Computed values

With RPBE, we obtain for Co2Si [Pnma] (spins ferromagnetic) a density of states within about 0.4 eV of the Fermi energy of 0.951 states/eV per atom, a spin polarization near EF of -9.17 % and a max. atomic spin moment ms of 0.475 μ_B. Calculations on cubic RuO4 [P-43n] (-2.4% isotropic strain within the (111) plane) with r2SCAN+D3(BJ) yield an atomic volume of 14.0 A^3/atom. With PBE+D3(BJ), we obtain for WPtS4 [P-6m2] a D_calc of 7.756 g/cm^3, a mean nearest-neighbour distance of 2.424 angstrom, an a of 3.242 angstrom, a c-axis lattice parameter of 11.93 angstrom and a mean Pt-site bond distance (CN = 6) of 2.419 angstrom. With PET-OMat-S (machine-learned potential), we obtain for hexagonal KZnSb [P6_3mc] a heat of formation of -0.31 eV atom⁻¹. With TPSS, we obtain for orthorhombic ordered Ta0.25Nb0.75N [Fmm2] a density of states within about 0.4 eV of the Fermi energy of 0.100 states/eV per atom. Calculations on orthorhombic Co3NiSi8 [Pmmm] ([100] axis strained uniaxially by +3%) with PBE yield an atomic volume of 13.1 A^3/atom. Calculations on Cu2CN2 [I4/mmm] (-2.25% biaxial strain in the (100) plane) with PBEsol yield a c-axis lattice parameter of 9.129 angstrom, a D_calc of 4.747 g/cm^3, a mean nearest-neighbour distance of 1.570 angstrom, a minimum distance from N to its nearest neighbors of 1.240 angstrom, a longest N bond length in the first coordination shell of 1.240 angstrom and a strain along the (100) plane normal of 2.877 %. Calculations on trigonal Y2O2Se [P-3m1] with PBE yield an atomic volume of 17.5 A^3/atom. With MACE-MPA-0 (machine-learned potential), we obtain for monoclinic Pb3Sn2TiO9 [Pm] (+0.8% isotropic strain within the (001) plane) an atomic volume of 14.0 A^3/atom. With B3LYP, we obtain for cubic BaTiO3 a calculated band-gap energy of 3.56 eV. In experiments on it, the band gap is 3.41 eV (thermal gap from high-temperature equilibrium conductivity (above 600 C), conductivity minimum vs PO2). Calculations on monoclinic Sc3GaAl2N6 [Cm] (constrained to the Sc3InAl2N6 lattice) with r2SCAN (remark: doubtful) yield a directionally averaged hole effective mass (harmonic mean) of 5.894 m_e. With revPBE+D3(BJ), we obtain for cubic LiZnN [F-43m] an atomic volume of 9.3 A^3/atom. In experiments on it, the volume is 9.67 Å³/atom (diffraction). Calculations on rhombohedral ordered Mg0.5Cd0.5Sn0.5Ge0.5O3 [R3] with r2SCAN yield a me* of 0.26 m_e. Calculations on orthorhombic WAsO5 [Pnma] with PBE (remark: doubtful) yield a density of states within about 0.4 eV of the Fermi energy of 0.311 states/eV per atom. Calculations on trigonal TiVS4 [P-3m1] (constrained to the TiSnS4 lattice) with PBE yield a net magnetization of 0.17 Bohr magnetons per atom. With LDA, we obtain for a freestanding sheet of TaInPCl (in-plane εxx = εyy = -1.5%) an energy relative to the unstrained structure of 6.248 meV/atom and an average in-plane stress (tensile positive) of -2.748 N/m. Calculations on monoclinic TiVO4 [Pc] (-1.5% isotropic strain within the (010) plane) with PBEsol yield an a of 5.333 angstrom, a lattice parameter b of 4.640 angstrom, a c-axis lattice parameter of 5.318 angstrom, a D_calc of 4.539 g/cm^3, a mean nearest-neighbour distance of 1.870 angstrom and a minimum distance from Ti to its nearest neighbors of 1.884 angstrom. Calculations on rhombohedral MgSnN2 [R3m] with PET-OMAD-S (machine-learned potential) yield a heat of formation of -0.34 eV atom⁻¹. With PBE+D3(BJ), we obtain for monoclinic Bi2SeTe2 [C2/m] a D_calc of 8.131 g/cm^3, a mean nearest-neighbour distance of 2.907 angstrom, an a of 15.40 angstrom, a lattice parameter b of 4.219 angstrom, a c-axis lattice parameter of 9.475 angstrom and a β angle of the conventional unit cell of 93.36 degrees. In the lab, Bi2SeTe2 (kawazulite, R-3m) shows a density of 7.5 g/cm³. Calculations on tetragonal ordered W0.75Mo0.25Ge0.25Si1.75 [I4mm] (+1.5% isotropic strain within the (110) plane) with PBE yield a calculated band-gap energy of 0.00 eV. With r2SCAN+rVV10, we obtain for monoclinic Hg2CrO4 [C2/c] (constrained to the Hg2MoO4 lattice) a directionally averaged hole effective mass (harmonic mean) of 0.589 m_e. With PBEsol, we obtain for tetragonal ordered Ba0.5Sr0.5HfO3 [P4/mmm] an atomic volume of 14.0 A^3/atom. Calculations on a sheet of InS (-1.2% uniaxial strain along a shortest lattice vector) with PBEsol yield a mean nearest-neighbour distance of 2.512 angstrom, a height difference Δz between the highest and lowest atoms of 5.171 angstrom, a minimum distance from S to its nearest neighbors of 2.512 angstrom, a longest S bond length in the first coordination shell of 2.517 angstrom and a lateral strain ε_lat (in-plane) of 0.386 %. With LDA, we obtain for tetragonal LiAuSb [P4/nmm] a density of states within about 0.4 eV of the Fermi energy of 0.455 states/eV per atom and an energy relative to the ordered F-43m structure of 130.1 meV/atom. With PET-OMAD-S (machine-learned potential), we obtain for CaTi2SnS6 [P4/mmm] (remark: without LO-TO splitting) a highest Γ-point phonon frequency of 411 cm⁻¹. Calculations on Pt3Cu3SnSb [Pmm2] with SevenNet-l3i5 (machine-learned potential) yield a bulk modulus of 129 GPa. Calculations on cubic Mg3CuO4 [Pm-3m] with r2SCAN yield a density of states within about 0.2 eV of the Fermi energy of 0.170 states/eV per atom. Calculations on trigonal PbCd2ZnSe4 [P3m1] (at a pressure of 4.5 GPa) with PBE yield a calculated direct band gap of 1.041 eV. With PBEsol, we obtain for monoclinic ordered In0.75Ga0.25N [Pm] an atomic volume of 14.4 A^3/atom. Calculations on tetragonal Pr2NiGa7 [P4mm] with PBE yield an atomic volume of 19.6 A^3/atom. Calculations on orthorhombic ReSnS2Te2 [Imm2] ((100) plane strained biaxially by +1%, remaining dimensions unchanged) with r2SCAN yield a calculated band-gap energy of 0.00 eV. Calculations on cubic ordered Al0.25In0.75N [Pm-3m] with PBEsol yield a calculated direct band gap of 1.555 eV.